Calculated properties

We ran DFT-PBEsol on CeLaFe2Si2 [P4mm, tetragonal] and found that its density of states within about 0.4 eV of the Fermi level is 1.343 states/eV per atom.
We ran DFT (r2SCAN) on P substituting for Sn in antiperovskite Sr3SnO [Pm-3m] (1 in 7) and found that its substitution energy is 0.38 eV.
Experimentally, NiSi2 (Fm-3m) has a work function of 5.03 eV. We ran DFT-PBE on the (111) surface of NiSi2 [Fm-3m] (12.4 Å film) and found that its work function is 4.56 eV.
We ran hybrid DFT (HSE06) on HfTiSn2O8 [P3m1, trigonal] (remark: doubtful: it includes the strain energy of another functional's geometry) and found that its energy of mixing from HfTi3O8 and HfSn3O8 in the P3m1 structure is -18.80 meV/atom.
When TiV2MoO10 [P4mm, tetragonal] is calculated with DFT-PBE, the lattice constant a is 6.683 Å.
We ran revTPSS on the (010) surface of Ge5SSe2Te2 [Cm] (6.0 Å film) (remark: doubtful: the cell's symmetry or starting geometry may have kept it from a lower structure) and found that its theoretical band gap is 0.39 eV.
Experimentally, Al (Fm-3m) has a volume of 16.60 Å³/atom (diffraction). When α-aluminium is calculated with MEAM (force field), the volume is 16.5 Å³ per atom.
When a Zn atom occupying a Mg lattice site (Zn_Mg) in MgAg [R-3m, rhombohedral] (12.5% Zn) is calculated with DFT-PBEsol, the lattice constant a is 2.989 Å, the lattice constant c is 13.71 Å, the mean distance from the doped site to its 12 nearest neighbours is 2.909 Å and the change in volume per atom is -2.328 %.
Experimentally, bulk GaP0.5As0.5 (alloy, F-43m) has a band gap of 2.05 eV. We ran HSE06@PBE on the (11-20) surface plane of CuPt-ordered Ga2PAs [R3m, rhombohedral] (8.0 Å film) and found that its theoretical band gap is 1.81 eV.
We ran DFT-PBE on the (001) surface plane of LiAg [I4_1/amd, tetragonal] (4.5 Å film) and found that its mean distance to the nearest neighbour is 2.805 Å, its distance between the film's outermost nuclei is 3.272 Å and its shortest distance between two atoms is 2.769 Å.
When the (010) surface plane of Ti6CN5 [C2/m, monoclinic] (4.5 Å film) is calculated with DFT-PBE, the work function is 3.18 eV.
We ran DFT-PBEsol on K4SnSiO6 [P2_1/m, monoclinic] and found that its density is 3.505 g/cm³, its mean distance to the nearest neighbour is 2.087 Å, its lattice constant a is 5.427 Å, its lattice constant b is 9.984 Å, its lattice constant c is 6.981 Å and its β of the conventional cell is 90.25 °.
We ran DFT-PBEsol on the (10-10) surface of TiPdGe [P-62m] (18.9 Å film) and found that its work function is 4.41 eV.
We ran DFT (r2SCAN) on neutral Pb on the Ag site (Pb_Ag) (3-fold site) in Ag5Pb2O6 [P-31m, trigonal] (26-atom cell) and found that its mean outward shift of the defect site's first shell of neighbours is -0.083 Å and its largest shift of a host atom is 0.491 Å.
We ran DFT (r2SCAN) on Na2Ag4NbBiTe8 [Amm2] (remark: doubtful: it includes the strain energy of another functional's geometry) and found that its energy of formation is -0.28 eV per atom.
We ran PBEsol+D3 on neutral Zn on the Li site (Zn_Li) in Li6ZnCl8 [Fm-3m, cubic] (30-atom cell, from the pure elements) (remark: doubtful: it includes the strain energy of another functional's geometry) and found that its defect formation energy is 3.88 eV.
When the (001) surface plane of hafnium zirconate (HfZrO4) [P2_1/c, monoclinic] (5.4 Å film) is calculated with revTPSS, the theoretical band gap is 3.84 eV.
When MoS2 (2H, P63/mmc) is measured, the hole mass is 0.8 m_e (in the basal plane, 20 K, ARPES). We ran DFT-PBEsol on 3R-molybdenum(IV) sulfide and found that its hole mass (harmonic mean over directions) is 0.671 m_e.
We ran DFT-PBE on Ge substituting for Al in Pt2CuAl [P4/mmm] (1 in 8) and found that its density of states within about 0.4 eV of the Fermi level is 0.202 states/eV per atom.
We ran TPSS on the (0001) surface plane of CoAlO3 [R-3, rhombohedral] (17.1 Å film) and found that its theoretical smallest direct gap is 1.061 eV.
We ran PET-OMat-S (machine-learned potential) on Pt2GaSb [Pmn2_1, orthorhombic] and found that its volume is 18.4 Å³ per atom.
We ran DFT-PBEsol on the (10-10) surface plane of wurtzite cadmium(II) sulfide [P6_3mc, hexagonal] (14.3 Å film) and found that its surface energy is 0.40 J/m².
We ran PBE+D3 on a sheet of AgCuI2 [P21/m] (1 layer) and found that its theoretical band gap is 1.75 eV.
Experimentally, bulk BiI3 (R-3) has a smallest direct gap of 1.96 eV (single crystal, spectroscopic ellipsometry). When a sheet of rhombohedral bismuth iodide (1 layer) is calculated with PBEsol+D3, the theoretical smallest direct gap is 2.614 eV.